At the TPSS level, a sheet of ordered InSe0.5S0.5 [P3m1, no. 156] (2 layers thick) shows an E_vac − E_CBM of 4.5 eV. According to PBE, a (100) film of O2 Zr1 (around 9 Å in thickness) has an E_vac − E_CBM of 2.2 eV. At the optB88-vdW level, a sheet of 3R-MoSe2 [R3m] (1 layer) shows an E_vac − E_CBM of 4.0 eV. According to PBEsol, the Hf_Zr defect (next to 4 S and 4 Se) in a sheet of S2 Se1 Zr1 (substitution level 1/8) (remark: doubtful) has an E_vac − E_CBM of 4.8 eV. According to PBEsol, the (11-20) surface of Sc3InN4 [R-3m] (6.4 Å film) has an E_vac − E_CBM of 3.1 eV. According to PBEsol, the Al1 Ga1 P1 Sb1(11-20) surface [R3m, no. 160] (film thickness 6.1 Å) has an E_vac − E_CBM of 5.0 eV. According to PBE+D3(BJ), a sheet of tetragonal BiOCl (2 layers thick) has an E_vac − E_CBM of 4.8 eV. At the HSE06@PBE level, the Ge1 Se1 Sn2 Te2(11-20) surface [P3m1, no. 156] (film thickness 4.3 Å) shows an E_vac − E_CBM of 3.6 eV. At the rev-vdW-DF2 level, a sheet of 2H-MoTe2 [P6_3/mmc, no. 194] (2 layers thick) shows an E_vac − E_CBM of 4.1 eV. In experiments on MoTe2 (P63/mmc), the electron affinity is 4.14 eV (film, 5.6 nm, UPS valence edge combined with the Tauc gap). At the revPBE+D3(BJ) level, a sheet of Sb2 Te3 [Pnma, no. 62] (2 layers thick) shows an E_vac − E_CBM of 3.9 eV. At the HSEsol level, the Al1 As1 Ga1 Sb1(11-20) surface [P3m1, no. 156] (film thickness 4.2 Å) shows an E_vac − E_CBM of 3.6 eV. At the LDA level, a sheet of 1T-HfS2 [P-3m1] (3 layers) shows an E_vac − E_CBM of 5.5 eV. At the HSEsol level, the Cl1 Na1(110) surface (film thickness 4.0 Å) shows an E_vac − E_CBM of 1.7 eV. In experiments on Cl1 Na1 (rock salt, Fm-3m), the electron affinity is 0.5 eV (single crystal, from lowering of Na work function at Na colloids in Cl1 Na1, photoconductivity versus photoemission threshold). At the revPBE level, the (100) surface of HfO2 [P42/nmc] (5.4 Å film) shows an E_vac − E_CBM of 1.9 eV. Experimentally, HfO2 (phase not stated) has an electron affinity of 2.5 eV. At the r2SCAN+D3(BJ) level, the alpha-cristobalite-like CO2(001) surface [P4_12_12, no. 92] (film thickness 12.7 Å) shows an E_vac − E_CBM of 3.1 eV. At the PBE level, a sheet of Hf1 S6 Sn2 [C2/m, no. 12] (2 layers thick) shows an E_vac − E_CBM of 5.9 eV.